TiGe (P6<sub>3</sub>/mmc, #194) | r2SCAN | volume per atom 21 Å³/atom
LaIrIn5 (P4/mmm), +0.8% biaxial strain in the (001) plane | LDA (VWN)+SOC | DOS near E<sub>F</sub> (about ±0.2 eV) 0.343 states/eV per atom
defect chalcopyrite zinc thiogallate (I-4, #82) | r2SCAN | volume per atom 21 Å³/atom
Sr2Mn3CuO6 (Fmmm) | PBE+U | formation energy from the elements -2.0 eV atom⁻¹
CuZnTi<sub>2</sub>O<sub>6</sub> (R3, #146) | MACE-MPA-0 (machine-learned potential) | C<sub>11</sub> 232.8 GPa | C<sub>12</sub> 197.1 GPa | C<sub>13</sub> 113.9 GPa | C<sub>33</sub> 231.3 GPa | C<sub>44</sub> 24.32 GPa
NaAgClBr (R3m, #160) | PBEsol (remark: without LO-TO splitting) | highest optical phonon frequency at Γ 168 cm-1
InAl<sub>2</sub>Sb<sub>3</sub> (I-4m2, #119) | r2SCAN | lowest Γ-point phonon frequency excluding acoustic modes (imaginary reported as negative) 51.28 cm-1
ruthenium(VIII) oxide (C2/c, #15), at 6 GPa | HSE06@PBE | theoretical bandgap energy 3.3 eV
PdAuSn8 (C222), +1% biaxial strain in the (001) plane | AM05 (remark: doubtful: the k-mesh, or the interpolation on it, may be too coarse) | DOS near E<sub>F</sub> (about ±0.2 eV) 0.403 states/eV per atom
Sn<sub>5</sub>Si<sub>3</sub> (P-43m, #215) | GFN1-xTB (tight binding) | volume per atom 29 Å³/atom
Mn<sub>2</sub>Co<sub>3</sub>Ni<sub>3</sub> (Pmm2, #25) | MEAM (force field) | arithmetic mean of the Voigt and Reuss shear moduli 72.93 GPa | Young's modulus E in the Hill approximation 193.4 GPa | ν (Hill average) 0.326 | polycrystalline longitudinal sound velocity 5.749 km/s | polycrystalline shear wave velocity 2.921 km/s | θ<sub>D</sub> from the mean sound velocity 435.1 K
Ge4STe3 (Pm), +2% uniaxial strain along [001], other dimensions held | HSE06 (remark: doubtful: the step to a band edge, which was taken from another method's bands, may not hold here) | theoretical E<sub>g</sub>^dir 0.718 eV
W3MnB2C (Cmcm) | PBE | net magnetization 0.1 μ_B/atom
InAl<sub>5</sub>N<sub>5</sub>Sb (P3m1, #156), under biaxial strain of -1% in the (0001) plane | PBEsol | out-of-plane strain normal to (0001) 0.993 %
Cu2InAlO4 (P-3m1) | r2SCAN | C<sub>33</sub> 465.7 GPa | C<sub>44</sub> 27.44 GPa | ν (Hill average) 0.351 | polycrystalline longitudinal sound velocity 6.216 km/s | polycrystalline shear wave velocity 2.980 km/s | θ<sub>D</sub> from the mean sound velocity 438.8 K
BaPbHf<sub>2</sub>O<sub>6</sub> (P4/mmm, #123), under +5.4% shear between [100] and [001] | LDA | theoretical E<sub>g</sub>^dir 3.293 eV
wurtzite AlN (P63mc) | PBEsol | volume per atom 11 Å³/atom [observed: volume = 10.43 Å³/atom (diffraction)]
Ti<sub>2</sub>N<sub>2</sub>ClBr (Pmm2, #25), +1.5% (001) biaxial strain, out-of-plane dimension fixed | HSE06 | theoretical E<sub>g</sub>^dir 1.470 eV
MoSTe, nanosheet, both in-plane lattice constants changed by +2% | PET-OMat-S (machine-learned potential) | lowest Γ-point phonon frequency excluding acoustic modes (imaginary reported as negative) 156.1 cm-1
Si<sub>2</sub>CO<sub>6</sub> (C2, #5), -1% uniaxial deformation along [010] | HSE06@PBE | theoretical E<sub>g</sub>^dir 8.282 eV
monoclinic indium monoselenide, under biaxial strain of +1.5% in the (010) plane | PBE+D3(BJ) | longest center-to-vertex distance in the In coordination polyhedron 2.835 Å | out-of-plane strain normal to (010) -0.927 %
CdIn2Se2Te2 (C2), +3% uniaxial strain along [100], other dimensions held | PBE | average electron effective mass 0.11 m0
lanthanum titanium trioxide (P3m1, #156), in the unit cell of LaScO<sub>3</sub> | PBEsol (remark: doubtful) | highest spin moment of any atom 0.634 Bohr magnetons [observed: LaTiO3 (Pnma): ordered moment = 0.57 μB (for Ti, at a low temperature, by neutron diffraction, on a powder)]
PbSiP<sub>2</sub> (R3m, #160), under biaxial strain of -1.6% in the (0001) plane | optB88-vdW | volume per atom 27 Å³/atom
4H-silicon carbide, under biaxial strain of +4.5% in the (0001) plane | PBE | a 3.233 Å | c-axis lattice parameter 10.05 Å | theoretical density 2.927 g/cc | mean distance to the closest neighbouring atom 1.907 Å | minimum first-shell distance around C 1.904 Å | longest center-to-vertex distance in the C coordination polyhedron 1.964 Å [observed: unstrained SiC (4-layer polytype, P63mc): density = 3.18 g/cm³ (ceramic, sintered, mixed 4H/6H, powder with 0.38 wt% O); unstrained SiC (4H, P63mc): a = 3.079, c = 10.073 Å]
Co<sub>5</sub>Cu (P-62m, #189), +2.4% uniaxial deformation along [1-100] | PBEsol | net magnetization 1.4 μ_B/atom
Li<sub>3</sub>TaSe<sub>2</sub>Te<sub>2</sub> (Cmm2, #35) | PBEsol | harmonic average of the effective mass of holes over crystal directions 1.097 m0 | arithmetic mean of the Voigt and Reuss shear moduli 4.54 GPa | Young's modulus E in the Hill approximation 11.70 GPa | ν (Hill average) 0.289 | polycrystalline longitudinal sound velocity 1.960 km/s
Li5PS4Cl2 (Amm2), +1% biaxial strain in the (001) plane, other dimensions held | r2SCAN | harmonic average of the effective mass of holes over crystal directions 1.554 m0 | strain-induced change in total energy 0.767 meV/atom | direction-averaged in-plane stress σ<sub>ip</sub> (positive for tension) 0.800 GPa
tungsten disulphide (P6<sub>3</sub>/mmc, #194), under biaxial strain of +1.5% in the (0001) plane | PBE+D3(BJ) | a 3.201 Å | c-axis lattice parameter 12.08 Å | theoretical density 7.678 g/cc | mean distance to the closest neighbouring atom 2.417 Å | minimum first-shell distance around S 2.417 Å | longest center-to-vertex distance in the S coordination polyhedron 2.417 Å [observed: unstrained WS2 (C7, P63/mmc): a = 3.16, c = 12.3 Å; unstrained WS2 (hexagonal, P63/mmc): density = 7.5 g/cm³ (298 K)]
CsW2S6 (Fd-3m) | PBE | formation energy from the elements -0.5 eV atom⁻¹
Na<sub>2</sub>PtO<sub>3</sub> (Fddd, #70) | r2SCAN | average electron effective mass 1.69 m0
Cd<sub>5</sub>MgS<sub>5</sub>Se (P3m1, #156), at 0.5 GPa | PBE | average electron effective mass 0.14 m0